First-principles data

Measurements on LiB3O5 (Pna21) find a band gap of 7.78 eV (298 K, direct). We ran DD-r2SCANH on lithium triborate in C2 and found that its calculated electronic band gap is 11.37 eV.

When CaRhAs in I41md is calculated with r2SCAN, the volumetric mass density is 5.78 g/cm^3, the E_coh per atom is 4.44 eV per atom and the D(EF) is 0.52 per eV per atom.

We ran r2SCAN on KVBr2F in Pnma and found that its mean atomic volume is 25.5 A^3/atom.

We ran r2SCAN on CeRe5B4 in P2/m and found that its formation energy from the elements is -0.22 eV per atom.

When Ti3Fe2NiAs3 in Amm2 is calculated with the learned potential PET-OMATPES, at its own relaxed structure and not DFT's, the V0 (MLIP-relaxed structure) is 13.84 A^3/atom, the formation energy from a machine learning potential at its own optimized geometries is -0.691 eV per atom and the MLIP energy above competing phases (MLIP-relaxed structures) is 55 meV/atom.

We ran r2SCAN+U+rVV10 on Zn2FeOCl5 in Pmm2 and found that its maximum atomic magnetic moment μ_max is 3.84 Bohr magnetons, its magnetization is 0.00 T and its E(lowest non-FM order) − E(FM) is -141 meV per magnetic atom.

When Bi2CoO6 in P-31m is calculated with r2SCAN+U, the total magnetic moment per atom is 0.00 μ_B/atom.

When CsMgPtF5 in Imma is calculated with r2SCAN, the mean atomic volume is 16.4 A^3/atom.

Experimentally, CoF3 (R-3c) has a formation enthalpy of -193.8 kcal/mol (298 K). We ran r2SCAN+U on CoF3 in P1 and found that its formation energy from the elements is -2.11 eV per atom.

When Ti5MoSb2 in P-4m2 is calculated with r2SCAN, the calculated electronic band gap is 0.00 eV.

We ran r2SCAN on Na4ReN3 in Cc and found that its formation energy from the elements is -0.43 eV per atom.

In the lab, PtSb (P63/mmc) shows a volume of 20.20 Å³/atom (diffraction). We ran r2SCAN on NiAs-type PtSb in P63/mmc and found that its mean atomic volume is 20.9 A^3/atom.

When LuPaIr2 in Pmmn is calculated with r2SCAN, the calculated electronic band gap is 0.00 eV.

When ErMoO4 in P4/nmm is calculated with r2SCAN (remark: 4f moments left out), the total magnetic moment per atom is 0.00 μ_B/atom.

When ZrAsTe in Immm is calculated with r2SCAN, the incompressibility is 50 GPa.

When Hf4Ag3 in I4/mmm is calculated with r2SCAN, the formation energy from the elements is -0.09 eV per atom.